1. L12 hafnium trialuminide: SCAN electronic DOS in a window of about ±0.2 eV centered on the Fermi energy 0.422 states/eV per atom
2. InAs (space group P4/nmm): optB88-vdW mean atomic volume 25.5 Å^3/atom; vs lab value: InAs (F-43m): volume 27.79 Å³/atom (diffraction)
3. potassium niobium oxide (KNbO3) (space group P4mm): r2SCAN meta-GGA unit-cell parameter a 3.976 Å, c-axis length 4.105 Å, theoretical density 4.606 g/cm^3, avg. NN distance rNN 2.092 Å, shortest bond length from K to its first coordination sphere 2.780 Å, longest K bond length in the first coordination shell 2.937 Å; vs lab value: a = 3.997, c = 4.063 Å (tetragonal); KNbO3 (perovskite type): density 4.62 g/cm³ (X-ray cell volume)
4. cubic BZO (space group Pm-3m), biaxial ε∥ = +1.6%, (110) plane: DFT (PBE) theoretical density 5.914 g/cm^3, avg. NN distance rNN 2.298 Å, shortest bond length from Ba to its first coordination sphere 2.964 Å, longest Ba bond length in the first coordination shell 3.043 Å, lattice strain perpendicular to the (110) planes -1.040 %; vs lab value: unstrained BaZrO3 (cubic perovskite, Pm-3m): density 6.24 g/cm³